At the r2SCAN+D3(BJ) level, C<sub>7</sub>H<sub>5</sub>Br<sub>2</sub>NO<sub>2</sub> (space group No. 2) (external pressure of 3 GPa) shows a lattice parameter a of 3.966 Å, a cell length b of 8.447 Å, a unit-cell parameter c of 11.25 Å, a theoretical density of 2.770 g/cc, a mean nearest-neighbour distance of 1.235 Å and a shortest O–neighbor distance in the first coordination shell of 0.979 Å. Experiment gives C7H5Br2NO2 (P-1) a = 4.259, b = 8.674, c = 12.083 Å (single crystal, 293 K, single-crystal X-ray diffraction, on the paper's own axes). According to DFT-r2SCAN, La<sub>4</sub>Ti<sub>3</sub>O<sub>12</sub> (space group No. 148) (+1.6% (0001) biaxial strain) has a lattice parameter a of 5.654 Å, a unit-cell parameter c of 25.88 Å, a theoretical density of 6.195 g/cc, a mean nearest-neighbour distance of 2.036 Å, a shortest Ti–neighbor distance in the first coordination shell of 1.879 Å and a distance from Ti to its farthest first-shell neighbor of 2.123 Å. In the lab, unstrained La4Ti3O12 (12R, R-3) shows a = 5.551, c = 26.178 Å. According to DFT-r2SCAN, WRu3CoSi5 (space group P4mm) (+1.2% biaxial strain in the (001) plane) has a lattice parameter a of 2.946 Å, a unit-cell parameter c of 14.38 Å, a theoretical density of 9.130 g/cc, a mean nearest-neighbour distance of 2.514 Å, a shortest Ru–neighbor distance in the first coordination shell of 2.525 Å and a distance from Ru to its farthest first-shell neighbor of 3.032 Å. According to rVV10, Pd2TeSeO6 (space group Cm) (+1% uniaxial strain along [010]) has a lattice parameter a of 8.045 Å, a cell length b of 7.187 Å, a unit-cell parameter c of 6.471 Å, a theoretical density of 5.642 g/cc, a mean nearest-neighbour distance of 1.883 Å and a shortest Se–neighbor distance in the first coordination shell of 1.738 Å. At the DFT-r2SCAN level, W<sub>2</sub>Si<sub>3</sub>C<sub>5</sub> (space group No. 44) shows a lattice parameter a of 3.164 Å, a cell length b of 15.49 Å, a unit-cell parameter c of 4.704 Å, a theoretical density of 7.376 g/cc, a mean nearest-neighbour distance of 1.924 Å and a shortest C–neighbor distance in the first coordination shell of 1.896 Å. At the DFT-HSE06 level, NaAg<sub>2</sub>AlF<sub>6</sub> (space group No. 225) shows a lattice parameter a of 8.000 Å, a theoretical density of 4.925 g/cc and a mean nearest-neighbour distance of 2.050 Å. At the DFT-HSE06 level, Ba<sub>2</sub>LaTaO<sub>6</sub> (space group No. 14) (-1.2% (010) biaxial strain) shows a lattice parameter a of 6.061 Å, a cell length b of 6.159 Å, a unit-cell parameter c of 10.39 Å, a theoretical density of 7.224 g/cc, a mean nearest-neighbour distance of 2.163 Å and a shortest La–neighbor distance in the first coordination shell of 2.356 Å. At the DFT-r2SCAN level, In<sub>5</sub>Ga<sub>3</sub>N<sub>4</sub>As<sub>4</sub> (space group No. 160) shows a lattice parameter a of 3.792 Å, a unit-cell parameter c of 75.79 Å, a theoretical density of 6.011 g/cc and a mean nearest-neighbour distance of 2.248 Å. At the DFT-r2SCAN level, Cu<sub>3</sub>Al (space group No. 194) shows a lattice parameter a of 5.159 Å, a unit-cell parameter c of 4.188 Å, a theoretical density of 7.488 g/cc and a mean nearest-neighbour distance of 2.566 Å. According to r2SCAN+rVV10, CrPt<sub>3</sub>Se<sub>8</sub> (space group No. 12) has a lattice parameter a of 10.44 Å, a cell length b of 7.430 Å, a unit-cell parameter c of 8.282 Å, a theoretical density of 8.448 g/cc, a mean nearest-neighbour distance of 2.513 Å and an angle β between the conventional lattice vectors a and c of 129.0 deg. According to DFT-r2SCAN, ordered Ta<sub>0.5</sub>Nb<sub>0.5</sub>C (space group No. 164) (external pressure of 4 GPa) has a lattice parameter a of 3.677 Å, a unit-cell parameter c of 8.826 Å, a theoretical density of 9.571 g/cc, a mean nearest-neighbour distance of 2.123 Å, a shortest C–neighbor distance in the first coordination shell of 2.123 Å and a distance from C to its farthest first-shell neighbor of 2.221 Å. According to DFT-r2SCAN, CaRuCuSi2 (space group I-4m2) (-1.5% biaxial strain in the (001) plane) has a lattice parameter a of 3.957 Å, a unit-cell parameter c of 10.26 Å, a theoretical density of 5.390 g/cc, a mean nearest-neighbour distance of 2.512 Å, a shortest Ru–neighbor distance in the first coordination shell of 2.373 Å and a distance from Ru to its farthest first-shell neighbor of 2.373 Å.